indium gallium oxide (amorphous, 3 In per 1 Ga), O atom (bonded to 4 In; 3.56 Å from the defect) at interstitial H (charge +1; as a hydroxyl; nearest metals In at 2.5 Å, In at 2.6 Å, In at 2.8 Å, In at 2.9 Å and In at 2.9 Å) by LAK on r2SCAN geometries (remark: such values missed their lab check; a learned potential made the glass) -> quadrupole coupling C_Q of ¹⁷O -2.52 MHz
substitutional nitrogen impurity (N_O) in amorphous In-Ga-Zn-O of composition In:Ga:Zn = 5:1:3, first shell of the O site before the defect is introduced: Zn at 1.99 Å, In at 2.05 and 2.09 Å by HSE06 (relaxed in HSE06) (remark: a learned potential made the glass; not checked against measurements, and a related check on crystals missed; one site in one model) -> reaction energy of filling the O vacancy (negative if favourable) (from ½N2, charge 0 when empty and -1 when filled, Fermi level at the conduction band minimum) 1.86 eV, reaction energy of filling the O vacancy (negative if favourable) (from ½N2, charge +2 when empty and -1 when filled, Fermi level at the conduction band minimum) 1.78 eV
bare RuAl(110), intact adsorbed TiI4, coverage 1.00 per nm² by r2SCAN on r2SCAN+rVV10 geometries (remark: partly dissociated, with a bond stretched by over 18%; at best metastable, as a reacted form is lower) -> work function with the adsorbate 4.30 eV
Mo(110) with adsorbed AsH3 and no other surface species or termination layer, coverage 0.89 per nm², reacted: split into As (on Mo) and 3 × H (on Mo), 3 As-H bonds opened by vdW-DF2 (remark: the same calculation in r2SCAN+rVV10 missed its lab check; other products may be lower) -> reactive adsorption energy from the gas (negative if exothermic) -3.94 eV
amorphous In-Ga oxide (In:Ga = 1:5), In atom (with a share of the trapped electrons; neighbours O at 2.16, 2.19, 2.48 and 2.56 Å; nearest metal Ga at 2.61 Å; 1.82 Å from the defect) at an O vacancy holding one H (charge -1; as H on metal; the missing O was bonded to 3 Ga; nearest metals Ga at 1.6 Å, In at 1.8 Å, Ga at 2.1 Å, Ga at 3.1 Å and Ga at 3.4 Å) by r2SCAN (remark: a learned potential made the glass; metals trap two of the electrons, and in HSE06 such forms are almost never as stable as charge +1) -> gain of s electrons in the atom's sphere (relative to the same atom without the defect) 0.25
hexagonal Au5Sr (P6/mmm, No. 191) by TASK (remark: not checked against measurements) -> ballistic conductance per area (across the (0001) plane) 0.742 ×10¹⁵ S/m², ballistic conductance per area (across the (10-10) plane) 0.506 ×10¹⁵ S/m², ballistic conductance per area (across the (11-20) plane) 0.526 ×10¹⁵ S/m², ballistic conductance per area (across the (10-11) plane) 0.688 ×10¹⁵ S/m², ballistic conductance per area (mean over all planes) 0.616 ×10¹⁵ S/m²
amorphous 4:1:1 indium-gallium-zinc oxide, O atom (of a hydroxyl; neighbours In at 2.13 Å (which has 5 O), In at 2.25 Å (6 O), In at 2.53 Å (6 O); H at 0.978 Å; 0.98 Å from the defect) at interstitial H (charge +1; as a hydroxyl; nearest metals In at 2.4 Å, In at 2.6 Å, In at 2.7 Å, Zn at 2.7 Å and In at 3.1 Å) by HSE06 on r2SCAN geometries (remark: such values missed their lab check; a learned potential made the glass) -> quadrupole coupling C_Q of ¹⁷O -5.02 MHz, field-gradient asymmetry η 0.34
bare Ru(0001) slab, reaction AlMe2(OiPr) → AlMe(OiPr)* + Me* (AlMe2(OiPr) = isopropoxodimethylaluminium), 1.01 nm² surface unit cell, gas-phase pressure of 10 Pa by transition-state theory on optB88-vdW//r2SCAN+rVV10 (remark: r2SCAN+rVV10 missed its lab check on sticking probabilities; an upper limit; no saddle was found) -> log10 of the reaction probability per collision (250 °C) 0.0
interstitial H near the interface of HfO2 on Si(001), 7.9 Å into the Si from interface 2, the lower (001) face of Si against HfO2, bonded to 2 Si at charge +1, bonded to 1 Si at charge -1, Fermi level at the VBM of Si, against H2 molecules by HSE06 (remark: one site in one model; its depth differs with its charge; not checked against measurements) -> formation energy (charge +1) 0.83 eV
monoclinic HfO4Zr (Pc, No. 7), Al_Zr-N_O, ordered alloy, ground-state structure in each charge state by r2SCAN (remark: not checked against measurements) -> transition level above valence band (+1/-1) 1.53 eV, pressure coefficient of the transition level's height above the valence band (+1/-1) -7 meV/GPa, pressure coefficient of the transition level's depth below the conduction band (+1/-1) 20 meV/GPa
an N vacancy near the interface of Si3N4 on the polar faces of Al0.25Ga0.75N, 1.8 Å into the amorphous Si3N4 from interface 2, the N face, (000-1), of Al0.25Ga0.75N against Si3N4, at a site bonded to 3 Si, Fermi level at the VBM of Al0.25Ga0.75N, against N2 molecules by HISS (remark: one site in one model; the carrier is trapped on other atoms nearby; not checked against measurements) -> formation energy (charge 0) 3.79 eV
gas-phase reaction GaH2(tBu) → GaH + isobutane by PBE0-D3(BJ)//ωB97M-V (remark: not checked against measurements) -> activation enthalpy at 298 K (one step) 211.9 kJ/mol
polar Pca2₁ HfO2 containing Sc on 12.5% of cation sites together with compensating O-site vacancies on 3.12% of O sites, 0 GPa, Hf28Sc4O62 quasirandom supercell, single configuration, single domain, 1-axis on the long axis, 3-axis on the polarization vector as defined from cubic fluorite by PBEsol (remark: not checked against measurements) -> piezoelectric constant d33 -1.5 pm/V, piezoelectric constant d31 -1.2 pm/V, piezoelectric constant d32 -1.6 pm/V, piezoelectric constant d15 -0.9 pm/V, piezoelectric constant d24 8.1 pm/V, piezoelectric constant d33,f of a clamped film (along c) -2.37 pm/V
cubic V (Im-3m, No. 229) by RPBE -> cohesive energy 4.83 eV/atom; vs lab value: cohesive energy 5.34 eV per atom (with the zero-point energy taken out)
reaction Ni(iPr-amd)2(g) + 6 SiH2Cl2(g) → NiSi2(s) + 2 CH3CH(CH3)NC(CH3)NC(CH3)CH3(g) + 4 SiHCl3(g) + 5 H2(g), iPr-amd: N,N'-diisopropylacetamidinate by r2SCAN+rVV10//rev-vdW-DF2 (remark: this method missed its lab check, putting depositions too far uphill) -> electronic reaction energy -0.55 eV, reaction free energy with each gas at 1 bar (200 °C) -3.40 eV, reaction free energy with each gas at 1 bar (300 °C) -3.89 eV, reaction free energy with each gas at 1 bar (400 °C) -4.39 eV
InGaZnO4 (amorphous, bare surface), surface Ga atom (bonded to 3 O, and to N of the adsorbate; 1.8 Å below the adsorbate-free surface's top heavy atom) beside reacted Ta(NMe2)5 (split into C8H24N4Ta (on Ga and O) and C2H6N (on Ga)), θ = 0.86 nm⁻² by HSE06 ΔSCF on r2SCAN+rVV10 geometries (remark: its lab check passed, but had no case like this; one small patch, and a learned potential made the glass; other products may be lower) -> core-level Ga 2p3/2 binding-energy shift (relative to the substrate's own line) -0.32 eV